{"compound": "GaCuSrSi2", "space_group": "I-4m2, no. 119", "method": "DFT (r2SCAN)", "absorptive part ε2 of the interband dielectric function averaged from 800 to 2500 nm": 19}
{"compound": "MoTlLiO4", "space_group": "Cm, no. 8", "method": "DFT (r2SCAN)", "energy above hull (E_hull) [meV atom⁻¹]": 1, "E_coh per atom [eV per atom]": 4.95, "volumetric mass density [g/cm^3]": 4.92, "formation energy with SOC [eV per atom]": -1.975}
{"compound": "Ga4Au6Sr", "space_group": "P-6m2, no. 187", "method": "DFT (r2SCAN)", "N(EF) with SOC [per eV per atom]": 0.30}
{"compound": "C32H20Co2N2O8", "space_group": "C2/m, no. 12", "method": "r2SCAN+rVV10 shifted to the HSE06 gap", "refractive index extrapolated to infinite wavelength": 1.87, "high-frequency relative permittivity": 3.50, "refractive index n (λ = 589 nm)": 1.95, "long-wavelength Δn": 0.368, "optical birefringence at 589 nm": 0.465, "constringence": 10}
{"compound": "Ag6MgSc5", "space_group": "Immm, no. 71", "method": "DFT (r2SCAN)", "hyperbolic spectral bandwidth Δ(ħω) [eV]": 0.00, "absorptive part ε2 of the interband dielectric function averaged from 800 to 2500 nm": 19}
{"compound": "Sr4PI5", "space_group": "C2/m, no. 12", "method": "r2SCAN+rVV10", "volume per atom [Å³/atom]": 40.3}
{"compound": "C8H13NO5S", "space_group": "Cmc2_1, no. 36", "method": "r2SCAN+rVV10", "average QTAIM charge of C [e]": 0.57, "average QTAIM charge of H [e]": 0.10, "average QTAIM charge of O [e]": -1.22, "average QTAIM charge of N [e]": -1.09, "average QTAIM charge of S [e]": 1.33}
{"compound": "Ti2Cr2La2CaO12", "space_group": "C2, no. 5", "method": "r2SCAN+U", "calculated energy gap [eV]": 0.33}
{"compound": "FeYCsS3", "space_group": "P2_1/m, no. 11", "method": "r2SCAN+rVV10", "separation of the two highest valence bands in the VBM spin channel [eV]": 0.65}
{"compound": "Be2RaN2", "space_group": "I4/mcm, no. 140", "method": "hybrid DFT (HSE06)", "calculated energy gap [eV]": 1.81}
{"compound": "CaMgAgGe2", "space_group": "I-4m2", "method": "DFT (r2SCAN)", "shear modulus [GPa]": 38.0, "elastic modulus (E) [GPa]": 95.1, "Poisson ratio": 0.25, "volumetric mass density [g/cm^3]": 5.05, "bulk modulus −V(∂P/∂V) [GPa]": 63.0, "universal anisotropy factor AU": 0.23}
{"compound": "ZnCaGeO4", "space_group": "Cmcm, no. 63", "method": "DFT (r2SCAN)", "C11 [GPa]": 199, "C12 [GPa]": 48.1, "C13 [GPa]": 60.7, "C22 [GPa]": 234, "C23 [GPa]": 92.2, "C33 [GPa]": 265}
{"compound": "C14H13N5O2S", "space_group": "P-1", "method": "r2SCAN+rVV10", "average QTAIM charge of C [e]": 0.26, "average QTAIM charge of H [e]": 0.08, "average QTAIM charge of O [e]": -0.49, "average QTAIM charge of N [e]": -0.77, "average QTAIM charge of S [e]": 0.13}
{"compound": "TlAgPuCl6", "space_group": "P-31c", "method": "r2SCAN+rVV10 shifted to the HSE06 gap", "refractive index extrapolated to infinite wavelength": 1.99, "high-frequency relative permittivity": 3.94, "refractive index n (λ = 589 nm)": 1.89, "long-wavelength Δn": 0.085, "optical birefringence at 589 nm": 0.151, "photon energy hν at the 1 per micron onset of direct absorption [eV]": 1.55}
{"compound": "MgAs4", "space_group": "P2_1/c, no. 14", "method": "DFT (r2SCAN)", "mean Bader atomic volume of magnesium [Å^3]": 6.7, "mean Bader atomic volume of arsenic [Å^3]": 27.6}
{"compound": "Ba5P2O2", "space_group": "Ima2, no. 46", "method": "DFT (r2SCAN)", "band gap Eg neglecting spin-orbit coupling (r2SCAN) [eV]": 1.49}
{"compound": "Ru6Ta2B", "space_group": "Fm-3m, no. 225", "method": "DFT (r2SCAN)", "N(EF) [per eV per atom]": 0.63}
{"compound": "Cr5B3", "space_group": "I4/mcm, no. 140", "method": "DFT (r2SCAN)", "formation energy [eV per atom]": -0.28, "experiment": "formation enthalpy = -0.3225 eV/atom (tetragonal, 298 K)"}
{"compound": "Ta4GeSi", "space_group": "P4/mcc, no. 124", "method": "DFT (r2SCAN)", "Ta-site Vzz [×10²¹ V/m²]": 12.6, "quadrupole asymmetry parameter for tantalum": 0.39, "magnitude of the Ta quadrupole coupling constant [MHz]": 963, "max. NQR freq. (Ta) [MHz]": 203, "Ge-site Vzz [×10²¹ V/m²]": 12.1, "quadrupole asymmetry parameter for germanium": 0.00}
{"compound": "VYF7", "space_group": "P2_1/c, no. 14", "method": "r2SCAN+U", "shear modulus [GPa]": 35.7, "elastic modulus (E) [GPa]": 87.7, "Poisson ratio": 0.23, "volumetric mass density [g/cm^3]": 3.70, "bulk modulus −V(∂P/∂V) [GPa]": 52.1, "universal anisotropy factor AU": 2.0}
{"compound": "V2NaO5", "space_group": "Pmn2_1, no. 31", "method": "hybrid DFT (HSE06)", "calculated lowest direct bandgap [eV]": 2.21, "experiment": "V2NaO5 (Pmmn): optical gap = 0.9 eV (single crystal, 300 K, ellipsometry)"}
{"compound": "Ga2SrBaGe2", "space_group": "P6_3/mmc, no. 194", "method": "DFT (r2SCAN)", "n(Ba 5p) per atom summed over filled states": 6.0, "occupied Ba 5p band centre relative to EF [eV]": -13.95, "n(Ga 4s) per atom summed over filled states": 1.2, "occupied Ga 4s band centre relative to EF [eV]": -6.88, "n(Ga 4p) per atom summed over filled states": 2.5, "occupied Ga 4p band centre relative to EF [eV]": -3.05}
{"compound": "Re5Ce12C15", "space_group": "P-62m, no. 189", "method": "DFT (r2SCAN)", "smallest carbon–carbon separation d_min [Å]": 1.35, "nearest-neighbour bond length d(Re–C) [Å]": 1.92, "nearest-neighbour bond length d(Ce–C) [Å]": 2.45}
{"compound": "KHCO2", "space_group": "Cmcm, no. 63", "method": "r2SCAN + SOC", "magnitude of the valence-band spin splitting [meV]": 0.00, "α (VB spin splitting) [eV Å]": 0.00, "conduction band spin-splitting energy [meV]": 0.00, "spin-splitting parameter α of the conduction band [eV Å]": 0.00}